Computed values

| compound | space group | system | theory | volume [Å3/atom] | experiment |
|---|---|---|---|---|---|
| indium silicide (In2Si) | C2/m, no. 12 | - | PET-OMAD-S (machine-learned potential) | 23 | - |
| ordered Ba0.5Sr0.5Cu2O2 | I-4m2, no. 119 | - | DFT-r2SCAN | 16 | - |
| strontium bismuth oxide (SrBi2O4) | R-3m, no. 166 | - | r²SCAN+rVV10 | 19 | - |
| NiCN2 (nickel cyanamide) | R-3m, no. 166 | -1.5% biaxial strain in the (0001) plane | MACE-MPA-0 (machine-learned potential) | 9 | unstrained NiCN2 (P63/mmc): volume 9.98 Å³/atom (293 K, diffraction) |
| Mg-Y-Ir-Ga compound MgYIr2Ga2 | P-3m1, no. 164 | - | BLYP | 19 | - |
| scheelite-type calcium molybdenum oxide | I41/a, no. 88 | - | PET-MAD-S 1.6 (machine-learned potential) | 13 | volume 12.99 Å³/atom (298 K, diffraction) |
| tantalum cobalt silicide (Ta4CoSi) | I422, no. 97 | - | PET-OMat-S (machine-learned potential) | 16 | - |
| alpha′-Ag3In | - | - | r²SCAN+rVV10 | 18 | volume 17.79 Å³/atom (diffraction) |
| LaYMn2Ru2P4 | C222 | - | DFT-r2SCAN | 16 | - |
| ordered Ta0.25Nb0.75VAl | Pmm2, no. 25 | -0.5% biaxial strain in the (001) plane | DFT-r2SCAN | 15 | - |
| Ti-Nb-Mo-Cu compound TiNbMoCu5 | P4/mmm, no. 123 | - | DFT-r2SCAN | 13 | - |
| BeMg4Se3Te2 | Imm2 | - | MACE-MPA-0 (machine-learned potential) | 28 | - |
| Ti3N4 (trititanium tetranitride) | Pnma, no. 62 | - | HSE12 | 10 | - |
| Ti-Cu compound TiCu2 | P6/mmm, no. 191 | - | DFT-HSE06 | 13 | - |
| rocksalt magnesium selenide | Fm-3m, no. 225 | -1% uniaxial strain along [111] | DFT-HSE06 | 20 | - |
| BeO (beryllium monoxide) | P42/mnm, no. 136 | - | DFT (LDA) | 7 | volume 6.97 Å³/atom (diffraction) |
| Zr-Zn-In compound Zr2ZnIn | I4/mmm, no. 139 | - | DFT-r2SCAN | 20 | - |
| Pd-In compound Pd3In | Pm-3m, no. 221 | - | DFT-PBEsol | 16 | - |
| TiTaW6 | Amm2 | - | AM05 | 16 | - |
| CoGe2 (cobalt digermanide) | I4/mcm, no. 140 | - | SG4 | 13 | - |
| perovskite lanthanum yttriate | - | -1.2% biaxial strain in the (001) plane | DFT-PBEsol | 15 | - |
| Al1 As1 Se1 Si1 | P3m1, no. 156 | - | MACE-MPA-0+D3(BJ) (machine-learned potential) | 24 | - |
| ZnSc2Au | Fm-3m | - | DFT-HSE06 | 19 | - |
| Sc2In2S | R-3m | -0.5% uniaxial strain along [11-20] | DFT-r2SCAN | 23 | - |
| Ti-Ru-Rh-Al compound TiRuRhAl | Imm2, no. 44 | - | BEEF-vdW | 14 | - |
| Ag4 Cl2 Cu1 N1 | Immm, no. 71 | - | AM05 | 19 | - |
| Cr-Ni compound CrNi2 | P63/mmc, no. 194 | - | DFT-PBEsol | 11 | - |
| Cu2 Ge1 Hg1 S2 Te2 | Fmm2, no. 42 | -1.6% biaxial strain in the (010) plane | DFT-r2SCAN | 24 | - |
| hafnium niobium tin carbide (HfNbSnC) | P-3m1, no. 164 | - | optB88-vdW | 17 | - |
| Zr-Pd-Ni-Ga compound ZrPdNiGa | F-43m, no. 216 | - | DFT-HSE06 | 15 | - |
| PtCu2 | P-3m1 | - | DFT-HSE06 | 13 | - |
| HfZr2Ti6CN2 | Cm | - | AM05 | 15 | - |